DFT results

Within RPA@r2SCAN, SnCaSeO6 (space group #149) is found to have an energy of formation of -1.74 eV per atom.

rubidium calcium chloride (RbCa2Cl5) (space group #71) was studied in SCAN+rVV10, where its mean electron mass equals 0.90 electron masses.

barium manganese germanide (BaMnGe) (space group #129) (under 1 GPa) was studied in SevenNet-l3i5 (machine-learned potential) (remark: doubtful: it relaxed to a cell whose proportions differ from the given one's by over 8%), where its lowest optical phonon at the zone centre (negative if imaginary) equals 66.17 cm⁻¹.

BiTeF (space group #186) (+1% equibiaxial strain in (0001)) was studied in PET-MAD-S 1.6 (machine-learned potential), where its energy relative to the unstrained cell equals 1.506 meV/atom and its mean in-plane stress, positive in tension equals 0.851 GPa.

PbSr4TeSe4 (space group #87) was studied in MACE-MPA-0 (machine-learned potential), where its volume equals 32.3 Å³ per atom.

LiPtAl2 (space group Fm-3m) was studied in DFT-LDA, where its density of states within about 0.2 eV of the Fermi level equals 0.236 states/eV per atom and its mean Fermi velocity equals 10.07 10⁵ m/s.

gallium bismuth oxide (GaBiO4) (space group #65) was studied in mTASK, where its mean electron mass equals 0.13 electron masses.

AlIn3P3As (space group #38) was studied in r2SCAN+D3(BJ)-ATM (remark: without LO-TO splitting), where its top optical phonon equals 405 cm⁻¹.

Within GGA-PBEsol, bismuth gallium sulfide (BiGaS3) (space group #11) is found to have a calculated smallest direct gap of 1.516 eV.

Ba2AlGeP (space group P21/m) was studied in LAK (remark: doubtful: it includes the strain energy of another functional's geometry), where its energy of formation equals -0.79 eV per atom.

Within GGA-PBEsol, Nb2Hf2CN (space group #65) is found to have a lowest optical phonon at the zone centre (negative if imaginary) of -40.19 cm⁻¹.

Within GGA-PBEsol, Zn4Be4S5Se3 (space group #160) is found to have a lowest optical phonon at the zone centre (negative if imaginary) of 35.62 cm⁻¹, a mean electronic relative permittivity of 6.061, a mean lattice thermal conductivity at 300 K of 18.97 W/(m K), a lattice thermal conductivity across the c axis at 300 K of 22.14 W/(m K), a lattice thermal conductivity along the c axis at 300 K of 12.63 W/(m K) and a mean lattice thermal conductivity at 300 K with a single isotope of each element of 20.56 W/(m K).

the Ba-Ni-Cu compound BaNi2Cu3 (space group #191) was studied in r2SCAN+SOC, where its volume equals 15.6 Å³ per atom.

Cs2TeI4 (space group I4/mmm) was studied in r²SCAN, where its energy of formation equals -1.24 eV per atom.

Within GGA-PBEsol, Sn4O2F2IBr (space group #35) is found to have a bulk modulus of 40 GPa.

Within r²SCAN, CdHgZn3S5 (space group R3m) (remark: without LO-TO splitting) is found to have a top optical phonon of 341 cm⁻¹.

BaAu2ZnGa (space group I-4m2) was studied in optB86b-vdW, where its density of states within about 0.2 eV of the Fermi level equals 0.502 states/eV per atom.

Within SOGGA11, the Ir-Cu-Al compound IrCuAl2 (space group #187) (lattice fixed to that of NiCuAl2) is found to have a density of states within about 0.2 eV of the Fermi level of 0.534 states/eV per atom, a Drude plasma energy (mean over directions) of 6.563 eV, a Drude plasma energy (in the basal plane) of 5.710 eV, a Drude plasma energy (along c) of 8.002 eV, a resistivity times mean free path, ρλ (mean over directions) of 8.165 10⁻¹⁶ Ω m² and a resistivity times mean free path, ρλ (in the basal plane) of 9.137 10⁻¹⁶ Ω m².

Within r²SCAN, the Ca-Au-Sn compound Ca3AuSn2 (space group #123) is found to have a density of states within about 0.2 eV of the Fermi level of 0.438 states/eV per atom, a Drude plasma energy (mean over directions) of 5.482 eV, a Drude plasma energy (in the basal plane) of 6.372 eV, a Drude plasma energy (along c) of 2.996 eV, a resistivity times mean free path, ρλ (mean over directions) of 15.08 10⁻¹⁶ Ω m² and a resistivity times mean free path, ρλ (in the basal plane) of 11.62 10⁻¹⁶ Ω m².

Within PET-OMAD-S+D3(BJ) (machine-learned potential), Be2SSe (space group #115) (-1% equibiaxial strain in (100)) is found to have a volume of 14.8 Å³ per atom.

Within r²SCAN, CsYIn2I4Br2 (space group P1) (-1% uniaxial strain along [001]) (remark: without LO-TO splitting) is found to have a top optical phonon of 176 cm⁻¹.

Within DFT-LDA, the Ru-Al compound RuAl (space group #6) is found to have a density of states within about 0.2 eV of the Fermi level of 0.619 states/eV per atom.

thallium indium selenide (TlInSe2) (space group #160) was studied in vdW-DF-cx, where its volume equals 27.4 Å³ per atom. When TlInSe2 (I4/mcm) is measured, the volume is 27.90 Å³/atom (diffraction).

the Mg-Y compound Mg3Y (space group #221) was studied in HSEsol (remark: without LO-TO splitting), where its top optical phonon equals 230 cm⁻¹.

tungsten molybdenum carbide (WMo5C6) (space group #187) was studied in SevenNet-l3i5 (machine-learned potential), where its volume equals 10.5 Å³ per atom.

Na2ThBr6 (space group P-31m) was studied in PET-OMat-S+D3(BJ) (machine-learned potential), where its volume equals 32.7 Å³ per atom.

Within MS1, the Hf-Nb compound HfNb2 (space group #65) is found to have a volume of 19.0 Å³ per atom.

Zr3C2 (space group R-3c) was studied in GGA-PBEsol, where its elastic constant C33 equals 337.5 GPa, its elastic constant C44 equals 96.55 GPa, its Poisson's ratio (Hill average) equals 0.305, its longitudinal speed of sound in a polycrystal equals 6.714 km/s, its transverse speed of sound in a polycrystal equals 3.557 km/s and its elastic Debye temperature equals 479.2 K.

SnGeO4 (space group #47) was studied in HSE, where its lowest optical phonon at the zone centre (negative if imaginary) equals 90.01 cm⁻¹.

nickel tin antimonide (Ni2SnSb) (space group #187) was studied in PET-OMat-S (machine-learned potential), where its volume equals 17.4 Å³ per atom.

Within PBEsol+DMFT, the V-Al compound VAl (space group #166) is found to have a largest lasting moment of a d shell in the paramagnet of 0.399 μB, a largest instantaneous moment of a d shell of 1.916 μB and a mass enhancement of the quasiparticles of 1.373.

Within GGA-PBEsol, α-ZnP2 (-2.25% strain along [001], no Poisson relaxation) (remark: without LO-TO splitting) is found to have a top optical phonon of 485 cm⁻¹.